DFT results

Compound; Space group; Case; Theory; Remark; Result; lab value
Mo3NbSe7Te; No. 156; (0001) plane strained biaxially by -2%; HSE06+D3(BJ); -; DOS within ~0.4 eV of EF 0.242 states/eV per atom; -
CoNbSe2; No. 115; (001) plane strained biaxially by +3.6%; LDA; -; "DOS within ~0.2 eV of EF 0.867 states/eV per atom; average vF 1.527 10⁵ m/s; spin polarization around the Fermi energy 1.87 %; highest spin magnetic moment among all atomic sites 0.383 Bohr magnetons; MAE per atom (> 0 for easy axis) -0.019 meV per atom; magneto-crystalline anisotropy energy (MAE) per volume (positive values favour an easy axis) -0.149 MJ/m³"; -
AuAgSiSSe2; No. 4; -; PBEsol; doubtful: it relaxed to a cell whose proportions differ from the given one's by over 8%; volume 24.7 Å^3/atom; -
WSTe; No. 10; -; LDA; -; volume 20.1 Å^3/atom; -
TaHf2Ge2; No. 127; -; PBEsol; -; volume 17.5 Å^3/atom; -
V2HfN; No. 65; in the unit cell of HfTi2N; mBEEF; -; "DOS within ~0.2 eV of EF 0.777 states/eV per atom; average vF 2.637 10⁵ m/s; spin polarization around the Fermi energy 9.82 %; highest spin magnetic moment among all atomic sites 0.446 Bohr magnetons"; -
K2PtI3Br; Amm2; -; PBE0; -; calculated minimum direct band gap 2.888 eV; -
NbCo2; P63/mmc; -1.5% biaxial strain in the (10-10) plane; r2SCAN; -; "DOS within ~0.4 eV of EF 1.150 states/eV per atom; spin polarization around the Fermi energy -18.73 %; highest spin magnetic moment among all atomic sites 1.811 Bohr magnetons"; -
Co2MnCrZr2; No. 63; (100) plane strained biaxially by -3%; HSEsol; -; calculated VBM–CBM gap 0.00 eV; -
Cs3NbO8; I-42m; -; r2SCAN; -; "elastic tensor component C33 43.98 GPa; elastic tensor component C44 8.61 GPa; Poisson's ratio (Voigt–Reuss–Hill average) 0.325; longitudinal acoustic velocity (polycrystalline average) 3.228 km/s; aggregate shear-wave velocity VS 1.643 km/s; Debye temperature from elastic wave velocities 205.1 K"; -
CoRhIrV; No. 47; external pressure of 4 GPa; r2SCAN; -; "cell parameter a 3.588 Å; cell length b 3.720 Å; c-axis length 3.744 Å; ρ 13.46 g/cm3; average nearest-neighbor distance ⟨dNN⟩ 2.584 Å; shortest Co nearest-neighbour distance 2.584 Å"; -
Ni3Co6NbTi2; No. 160; (11-20) plane strained biaxially by +1%; PET-OMat-S (machine-learned potential); -; volume 11.9 Å^3/atom; -
Sn4PbZnN2; No. 187; -; rVV10; -; volume 21.8 Å^3/atom; -
wurtzite CdTe; P63mc; +3% shear strain between [0001] and [11-20]; SCAN+rVV10; -; "hole eff. mass (directional harmonic avg.) 0.282 mₑ; energy difference ΔE with respect to the unstrained lattice 1.393 meV per atom; τ 0.347 GPa"; unstrained CdTe (F-43m): hole mass 0.72 mₑ (of the heavy hole)
rock-salt ZrN; -; -; vdW-DF; -; volume 12.5 Å^3/atom; volume 11.99 Å³/atom (diffraction)
cubic perovskite TiBaO3; -; -; HSE06; -; calculated minimum direct band gap 3.325 eV; band gap 3.41 eV (thermal gap from high-temperature equilibrium conductivity (above 600 C), conductivity minimum vs PO2)
Cu3CrLa2P4; No. 115; in the unit cell of La2CrIr3P4; LDA+SOC; -; total magnetic moment per atom 0.39 μB/atom; -
Zn3Ga2RuLa3; No. 189; -; PET-OMat-S (machine-learned potential); -; volume 22.3 Å^3/atom; -
H6InGaN2F6; No. 8; (001) plane strained biaxially by +2%, remaining dimensions unchanged; r2SCAN; -; conduction-band effective mass 0.56 mₑ; -
PbTe; P63/mmc; -; GFN1-xTB (tight binding); -; volume 30.1 Å^3/atom; PbTe (Fm-3m): volume 29.18 Å³/atom (diffraction)
NiLaGe; No. 194; -; PET-OMat-S (machine-learned potential); -; "Hill shear modulus 23.94 GPa; E_VRH 65.49 GPa; elastic tensor component C11 124.6 GPa; elastic tensor component C12 91.12 GPa; elastic tensor component C13 55.99 GPa; elastic tensor component C33 103.8 GPa"; -
AlNiMn6; No. 200; -; PET-OMat-S (machine-learned potential); without LO-TO splitting; highest phonon wavenumber at q = 0 (without LO–TO splitting) 419 1/cm; -
Zn2HgMgTe4; No. 39; -; LDA; -; conduction-band effective mass 0.06 mₑ; -
Mo2IrNiSi2; F-43m; -; TPSS; -; DOS within ~0.4 eV of EF 0.952 states/eV per atom; -